formula  symmetry  functional  remark  volume [Å³ per atom]  measured
inyoite (CaB3O3(OH)5·4H2O)  -  MS2  -  8.5  -
rhombohedral perovskite caesium germanium bromide  -  MS2  -  35.6  -
double perovskite Sr2CaWO6  P2_1/c  r2SCAN meta-GGA  -  13.9  volume = 13.84 Å³/atom (293 K, diffraction)
Ba3Er2P4S16  Pbcn  revPBE+D3  -  23.7  volume = 24.56 Å³/atom (293 K, diffraction)
Pb2VO2(SeO3)2Cl  P2_1  RPBE  it relaxed far from the starting structure  19.8  volume = 15.75 Å³/atom (293 K, diffraction)
ScCu2  I4/mmm  BLYP  -  16.0  -
A15 V3Ge  Pm-3n  MACE-MPA-0 (a learned potential that was trained on PBE), at its own relaxed structure and not DFT's  -  13.1  volume = 13.65 Å³/atom (diffraction)
Ni2MnIn  Fm-3m  LAK  -  14.6  volume = 13.96 Å³/atom (diffraction)
CsTbCdSe3  Cmcm  LAK  -  33.2  volume = 31.23 Å³/atom (153 K, diffraction)
rhombohedral lanthanum aluminum oxide  R-3c  MS2  -  10.8  volume = 10.85 Å³/atom (diffraction)
LuPd3  Pm-3m  r2SCANh  -  16.6  volume = 16.35 Å³/atom (diffraction)
ErSi  Cmcm  MS2  -  20.4  volume = 20.49 Å³/atom (diffraction)
Rb3Ta2AsS11  Cc  optB88-vdW  -  26.2  volume = 25.67 Å³/atom (100 K, diffraction)
cubic cesium hexabromostannate(IV)  -  r2SCAN meta-GGA  -  36.9  -
cubic Laves phase yttrium dialuminide  -  HSE06+D3  -  19.3  -
CuP2  P21/c  SCAN  -  15.8  volume = 16.14 Å³/atom (diffraction)